DFT results

1. monoclinic N5NbTi4 (space group C2/m), oxygen substituting for nitrogen (next to 2 Nb and 4 Ti), site fraction 1/15: PBEsol a 9.980 Å, b 2.995 Å, c-axis length 7.371 Å, average of the 6 shortest interatomic distances from the doping site 2.225 Å, ΔV_atom/V_atom 0.308 %
2. hexagonal GeMnNb (space group P-62m): LDA N(E) within ~0.2 eV of EF 0.756 states/eV per atom, spin polarisation of the electronic states near the Fermi level 19.74 %, maximum local spin moment 0.592 μ_B
3. monoclinic AlGaIn4S3Se3 (space group Cm): LDA (remark: doubtful: it includes the strain energy of another functional's geometry) ΔEf -0.57 eV/atom
4. In2Si25C27 (space group Imm2), close pair: PBE (remark: doubtful: it includes the strain energy of another functional's geometry) binding energy Eb of the defect pair (negative for attraction) -0.370 eV
5. hexagonal BCFe (space group P6_3mc): PBE a 2.724 Å, c-axis length 7.522 Å, calculated density 5.406 g/cc, mean distance to the closest neighbouring atom 1.750 Å, shortest interatomic contact 1.608 Å
6. monoclinic Ni5Pd (space group C2/m): r2SCAN net magnetic moment μ 0.68 μB/atom
7. SiC (space group Pmm2), N substituting for C (next to 4 C), under +2.4% of biaxial strain in the (010) plane, 1 in 16: PBE energy of substitution 1.80 eV
8. trigonal CdHgSSe (space group P3m1), (11-20) surface, 6.4 Å thick film: r2SCAN mean distance to the closest neighbouring atom 2.511 Å, separation of the film's two opposite outermost atomic planes 4.661 Å, shortest interatomic contact 2.447 Å
9. rhombohedral In2N4ScY (space group R3m), zirconium substituting for yttrium, site fraction 1/4: SevenNet-0 (machine-learned potential) energy of substitution 0.41 eV
10. monoclinic In2Ni3Sb2 (space group C2/m), (001) surface, 15.4 Å thick film: PBE N(E) within ~0.2 eV of EF 0.578 states/eV per atom
11. body-centered cubic V: vdW-DF-cx N(E) within ~0.4 eV of EF 1.563 states/eV per atom
12. wurtzite MgO: rigid-ion Morse (force field) volume per atom 12.1 Å^3/atom [experiment: MgO (Fm-3m): volume 9.34 Å³/atom (diffraction)]